Calculations on the (010) surface of ScInN2 [Pmmn] (9.0 Å film) with PBE yield a calculated band gap of 1.52 eV.
With HSE06@PBE, we obtain for SnS2 [Fd-3m, #227] a calculated band gap of 1.98 eV. Experimentally, SnS2 (hexagonal, P-3m1) has a band gap of 2.3 eV.
Calculations on high-temperature BaSiO3 with vdW-DF-cx yield a calculated band gap of 4.86 eV.
With SCAN, we obtain for the (1 1 0) facet of body-centered cubic W (6.7 Å thin film) a calculated band gap of 0.00 eV. When bulk W (Im-3m) is measured, the band gap is 0 eV (a metal, no gap).
With PBE0@PBE, we obtain for the (11-20) facet of GaAl2As3 [P3m1, #156] (8.0 Å thin film) a calculated band gap of 2.37 eV.
With LDA, we obtain for SrCsBr3 [Pnma, #62] a calculated band gap of 4.33 eV.
Calculations on a freestanding sheet of PAsO4 [Pnma, #62] (2 ML) with HSE06@PBE yield a calculated band gap of 6.13 eV.
With HSE06@PBE, we obtain for a freestanding sheet of skippenite (Bi2Se2Te) [R-3m, #166] (1-layer) a calculated band gap of 1.70 eV. Measurements on bulk Bi2Se2Te (alloy, R-3m) find a band gap of 0.25 eV (ARPES at 10-80 K).
Calculations on a freestanding sheet of ReMoS4 [Pmma, #51] (3 ML) with PBE+D3(BJ) yield a calculated band gap of 0.00 eV.
Calculations on SnGeO4 [Cmmm, #65] with PBE0@PBE yield a calculated band gap of 3.49 eV.
With r2SCAN, we obtain for the (0001) facet of hexagonal Na3Sb (18.9 Å thin film) a calculated band gap of 1.04 eV. Experimentally, bulk Na3Sb (α, P63/mmc) has a band gap of 1.1 eV.
With PBE+D3, we obtain for a freestanding sheet of GaInSe2 [Pm, #6] (1-layer) a calculated band gap of 1.76 eV.
Calculations on a freestanding sheet of ZrHfSe4 [P2_1/m, #11] (2 ML) with HSE03 yield a calculated band gap of 0.81 eV.
With HSE06@PBE, we obtain for SnSeS [Imma, #74] (remark: doubtful: the cells may differ in a second way, such as a distortion that only some of them made, so their differences needn't come from the stated change) a calculated band gap of 1.06 eV. Measurements on SnSeS (alloy, P-3m1) find a band gap of 1.59 eV (nanostructure, diffuse reflectance).
With B3LYP, we obtain for Li2TaNbO6 [C2] a calculated band gap of 5.65 eV.
With r2SCAN, we obtain for the (0 1 0) facet of PbMgS2 [Pmmn, #59] (11.4 Å thin film) a calculated band gap of 1.89 eV.
With PBEsol, we obtain for the (0 1 0) facet of Ge2N2O [Cmc2_1, #36] (11.6 Å thin film) a calculated band gap of 1.77 eV.
Calculations on CdBiS2Br [C2/m] with PBE0 yield a calculated band gap of 3.23 eV.
Calculations on the (110) surface of zinc-blende GaP [F-43m] (3.9 Å film) with HSE06@PBE yield a calculated band gap of 2.63 eV. Measurements on bulk GaP (zincblende, F-43m) find a band gap of 2.27 eV (300 K).
Calculations on LaNi2Si2 [I4/mmm] with PBEsol yield a calculated band gap of 0.00 eV.
Calculations on 6H-ZnS [P6_3mc, #186] with HSE06@PBE yield a calculated band gap of 3.60 eV. In experiments on it, the band gap is 3.84 eV (6H).
Calculations on Mo2CrW3N6 [R3, #146] with PBEsol yield a calculated band gap of 0.00 eV.
With PBEsol, we obtain for the (0 0 1) facet of chlorargyrite (AgCl) (16.3 Å thin film) a calculated band gap of 0.81 eV. Experiment gives bulk AgCl (Fm-3m) a band gap of 3.28 eV.
Calculations on GeSi5 [P3m1, #156] with HSE06@PBE yield a calculated band gap of 1.15 eV.
With r2SCAN, we obtain for the (101) surface of gamma-TiAl [P4/mmm] (6.9 Å film) a calculated band gap of 0.00 eV. In experiments on bulk TiAl (phase not stated), the band gap is 0 eV (metallic, no gap).
With PBE+D3(BJ), we obtain for γ-Si3N4 [Fd-3m, #227] a calculated band gap of 3.32 eV. As measured, Si3N4 (Fd-3m) has a band gap of 4.8 eV (c (cubic)).
Calculations on the (11-20) surface of Ga3PAsSb [P3m1] (8.1 Å film) with MS2 yield a calculated band gap of 0.97 eV.
Calculations on ScGa3O6 [R3] with PBEsol yield a calculated band gap of 3.11 eV.
With LDA, we obtain for a slab cut parallel to the (110) plane of CuAl (ca. 14 Å thick, outermost aluminum exchanged for gallium) a calculated band gap of 0.00 eV.
With PBEsol, we obtain for a (010) film of CaSb2 (about 9 Å thick, with Cd for the outermost Ca) a calculated band gap of 0.00 eV.
Calculations on NiFe [Pm-3m, #221] with PBEsol yield a calculated band gap of 0.00 eV.
With revPBE, we obtain for the (11-20) facet of AlScN2 [P3m1, #156] (6.7 Å thin film) a calculated band gap of 2.45 eV.